First-principles data

In experiments on ZnSnP2 (I-42d), the ionisation energy is 5.2 eV. The (110) facet of chalcopyrite-type ZnSnP2 (6.0 Å film) was studied in vdW-DF-cx, where its ionization potential equals 5.07 eV. Experimentally, CdTe (F-43m) has an ionisation energy of 5.8 eV. The (10-10) facet of wurtzite CdTe (16.2 Å film) was studied in HSE06@PBE, where its ionization potential equals 5.72 eV. The (100) facet of potassium barium antimonide (K5Ba2Sb3) (I4/mmm, No. 139) (11.6 Å film) was studied in r²SCAN+D3(BJ)-ATM, where its ionization potential equals 2.50 eV. The (010) facet of aluminum oxide (Al2O3) (Pnnm, No. 58) (9.7 Å film) was studied in DFT-PBE, where its ionization potential equals 7.41 eV. The (100) facet of monoclinic Y2O3 (C2/m, No. 12) (4.5 Å film) was studied in DFT-r2SCAN, where its ionization potential equals 5.25 eV. The (11-20) facet of Zn3SSeTe (P3m1, No. 156) (8.2 Å film) was studied in DFT-PBEsol, where its ionization potential equals 5.57 eV. The (110) surface of MgZnO2 (P4/mmm) (6.4 Å film) was studied in PBE+D4, where its ionization potential equals 4.43 eV. The (11-20) facet of indium gallium phosphide (InGaP2) (P3m1, No. 156) (6.1 Å film) was studied in HSE06@PBE, where its ionization potential equals 5.95 eV. Experimentally, Ge2SSe (alloy, Pnma) has an ionisation energy of 5.6 eV (XPS). Within HSE06@PBE, an isolated sheet of Ge2SSe (P2_1/m, No. 11) (2 layers) is found to have an ionization potential of 5.08 eV. Within PBE0@PBE, an isolated sheet of indium telluride (InTe) (R3m, No. 160) (2 layers) is found to have an ionization potential of 5.55 eV. The (11-20) facet of LiInAsCl (R3m, No. 160) (8.4 Å film) was studied in DFT-PBEsol, where its ionization potential equals 5.20 eV. The (11-20) facet of CsAsF6 (R-3, No. 148) (11.1 Å film) was studied in DFT (LDA), where its ionization potential equals 9.56 eV.